| crystal | space group | system | expt. | method | remark | result |
|---|---|---|---|---|---|---|
| TaRh5 | Cmmm, #65 | - | - | MACE-MPA-0 (machine-learned potential) | - | VRH shear modulus G 133.8 GPa; aggregate Young's modulus Y (VRH) 344.8 GPa; Poisson's ratio (Hill) 0.289; polycrystalline P-wave velocity 5.856 km s⁻¹; polycrystalline shear wave velocity 3.191 km s⁻¹; θ_D^el 433.1 K |
| NiPdZn2As2 | P-4m2, #115 | [100] axis strained uniaxially by +0.75% | - | GGA-PBEsol | without LO-TO splitting | ω_max(Γ) 238 cm-1 |
| Ti2Co2Cu | Immm, #71 | - | - | r²SCAN | - | formation energy per atom -0.13 eV atom⁻¹ |
| CuPb2As3 | Cc, #9 | - | - | HISS+SOC | - | theoretical electronic band gap 0.00 eV |
| cubic tantalum carbide | - | (110) plane strained biaxially by +1.6% | unstrained TaC (Fm-3m): volume 11.04 Å³/atom (diffraction) | r²SCAN | - | volume 11.3 Å^3/atom |
| V2Mn | I4/mmm, #139 | - | - | HSE | - | volume 12.0 Å^3/atom |
| HfNbBN | R3m, #160 | - | - | MACE-MPA-0 (machine-learned potential) | - | single-crystal elastic constant C44 171.5 GPa; Poisson's ratio (Hill) 0.243; polycrystalline P-wave velocity 6.355 km s⁻¹; polycrystalline shear wave velocity 3.702 km s⁻¹; θ_D^el 534.0 K |
| CaAl2B2O7 | R32 | - | - | HSE12s | - | theoretical electronic band gap 6.77 eV |
| RbMg4Sb3 | P4/mmm, #123 | - | - | r²SCAN | - | theoretical electronic band gap 1.17 eV |
| TaSn2S2Se4 | P3m1, #156 | - | - | rev-vdW-DF2 | - | average DOS within approximately ±0.2 eV of the Fermi level 0.316 states/eV per atom |
| MgGa2SnO6 | R3 | - | - | HSE06+BSE | - | n(589 nm) with excitonic effects 2.042 |
| Hf2TiN | P63/mmc, #194 | - | - | LDA (VWN) | - | average DOS within approximately ±0.2 eV of the Fermi level 0.949 states/eV per atom |
| TaPd | P4/nmm, #129 | (001) plane strained biaxially by -3% | - | HSE | doubtful | mean Fermi speed 6.282 10⁵ m/s |
| Mn4HgSeTe4 | I-4, #82 | - | - | HSE | not the ground state | formation energy per atom -0.68 eV atom⁻¹ |
| La2SbAs | R-3m, #166 | - | - | GGA-PBEsol | - | incompressibility 64 GPa |
| Cu2ScAlCl8 | C2, #5 | - | - | PBEsol+D3(BJ)-ATM | - | incompressibility 16 GPa |